DFT results

[rSCAN] CdIn2Ge2 in I41/amd (remark: doubtful: it includes the strain energy of another functional's geometry): formation energy from the elements = 0.3 eV/atom
[GGA-PBE] SnGeSeTe in Pmm2, -0.75% biaxial strain in the (001) plane: strain energy per atom = 0.934 meV per atom, average in-plane stress (tensile positive) = -0.681 GPa
[MACE-MPA-0 (machine-learned potential)] Sr2HfTaO6 in P4/mmm: bulk modulus = 164 GPa
[LAK] Hf2ZrSiO8 in Cmmm, keeping the Hf2ZrTiO8 lattice: reciprocal of the direction-averaged inverse hole effective mass = 2.411 m0
[PET-OMAD-S (machine-learned potential)] KHgSb in P6_3mc: volume per atom = 38 Å³/atom
[GGA-PBEsol] Li4In2GaBi in R-3m: formation energy from the elements = -0.3 eV/atom
[GGA-PBEsol] LiMg2Ag in Fm-3m, +1.5% uniaxial strain along [111]: electronic density of states near the Fermi level (within about 0.2 eV) = 0.336 states/eV per atom, ⟨v_F⟩ = 10.43 10⁵ m/s, strain energy per atom = 1.142 meV per atom, uniaxial stress (tension positive) = 1.462 GPa
[GGA-PBE] Ga7P4Sb3 in Cm, (001) plane strained biaxially by +0.75%: unit cell dimension a = 13.72 Å, cell length b = 4.140 Å, cell parameter along the c axis = 12.20 Å, density ρ = 4.705 g/cc, average nearest-neighbor distance ⟨d_NN⟩ = 2.451 Å, minimum first-shell coordination distance d_min of Sb = 2.616 Å
[WC] NbVN2 in P3m1, (0001) plane strained biaxially by +1%: electronic density of states near the Fermi level (within about 0.2 eV) = 0.412 states/eV per atom
[GGA-PBEsol] Ta3Ti2C5 in C2/m, uniaxial strain ∥ [010]: -0.75%: electronic density of states near the Fermi level (within about 0.2 eV) = 0.299 states/eV per atom, strain energy per atom = 1.470 meV per atom, uniaxial stress (tension positive) = -5.333 GPa
[GLLB-SC] TiZrS4 in P3m1: reciprocal of the direction-averaged inverse hole effective mass = 0.677 m0
[DFT-LDA] boron nitride in F-43m: average ε_∞ = 4.560, long-wavelength refractive index n_∞ averaged over polarisation directions = 2.135, linear birefringence (e-ray index minus o-ray index) = 0.000; vs measured: electronic permittivity = 4.5 (zincblende), refractive index = 2.117 (zincblende, visible range); BN (hexagonal layered (hBN), P63/mmc): size of the birefringence = 0.9 (single crystal, at 250 nm, optically negative, imaging spectroscopic ellipsometry)
[rVV10] CsCl-type LiHg in Pm-3m, uniaxially strained by +1.5% along [110], zero transverse strain: calculated electronic band gap = 0.0 eV
[GGA-PBE] ordered Hf0.25Zr0.75O2 in Amm2, uniaxial strain ∥ [010]: +2.25%: strain energy per atom = 3.464 meV per atom, uniaxial stress (tension positive) = 4.375 GPa
[GGA-PBE] zinc-blende FeN in F-43m (remark: without LO-TO splitting): highest Γ-point phonon frequency = 626 cm-1
[rev-vdW-DF2] Sn7ZnS8 in Cm: electron effective mass = 0.39 m0
[WC] zinc-blende aluminium phosphide in F-43m: volume per atom = 20 Å³/atom
[GGA-PBEsol] B2 HgMn: volume per atom = 17 Å³/atom; vs measured: volume = 18.21 Å³/atom (diffraction)
[r2SCAN+rVV10] Sn2Ga2Te5 in P-3m1: calculated electronic band gap = 0.0 eV
[AM05] ordered Hf0.5Zr0.5O2 in R-3m, P = 4.5 GPa: reciprocal of the direction-averaged inverse hole effective mass = 0.700 m0
[GGA-PBE] Si2CN4 in Aea2: volume per atom = 14 Å³/atom
[GGA-PBEsol] PtCdSb3 in I4mm (remark: doubtful: it includes the strain energy of another functional's geometry): formation energy from the elements = 0.1 eV/atom
[PBEsol+D3] KAg2PS4 in I-42m, at 4 GPa: volume per atom = 20 Å³/atom; vs measured: KAg2PS4 (I-42m) at ambient pressure: volume = 22.56 Å³/atom (diffraction)
[WC] Y2GeSiO7 in Cm, uniaxial strain ∥ [001]: +2%: electron effective mass = 0.47 m0
[GGA-PBE] Mg2GeSiN4 in Pc, uniaxial strain ∥ [010]: -1.5%: volume per atom = 11 Å³/atom
[r2SCAN+rVV10] beta-tellurium trioxide, P = 5 GPa: volume per atom = 11 Å³/atom; vs measured: TeO3 (R-3c) at ambient pressure: volume = 11.27 Å³/atom (diffraction)
[MACE-MPA-0+D3(BJ) (machine-learned potential)] GaAlAsSb in P3m1, -1% biaxial strain in the (0001) plane: strain energy per atom = 2.146 meV per atom, average in-plane stress (tensile positive) = -1.365 GPa
[GGA-PBEsol] hafnium orthosilicate in P-6m2, (10-10) plane strained biaxially by +1%: volume per atom = 23 Å³/atom; vs measured: unstrained HfSiO4 (I41/amd): volume = 10.73 Å³/atom (diffraction)
[GGA-PBEsol] ordered Mg0.25Zn0.75Te in Amm2, (001) plane strained biaxially by -0.75%: volume per atom = 29 Å³/atom
[MACE-MPA-0 (machine-learned potential)] MnW2Si in Fm-3m (remark: not the ground state): lowest zone-center optical phonon frequency (negative if imaginary) = -110.6 cm-1
[GGA-PBE] RuCo4Si10 in Immm, +1.5% biaxial (001) strain at constant perpendicular cell length: average nearest-neighbor distance ⟨d_NN⟩ = 2.352 Å, minimum first-shell coordination distance d_min of Co = 2.340 Å, distance from Co to its farthest first-shell neighbor = 2.362 Å
[GGA-PBE] MnCd2Zn3O6 in P3m1: density ρ = 5.633 g/cc, average nearest-neighbor distance ⟨d_NN⟩ = 2.037 Å, unit cell dimension a = 3.408 Å, cell parameter along the c axis = 16.76 Å, average distance from the Mn site to its 4 nearest neighbors = 2.046 Å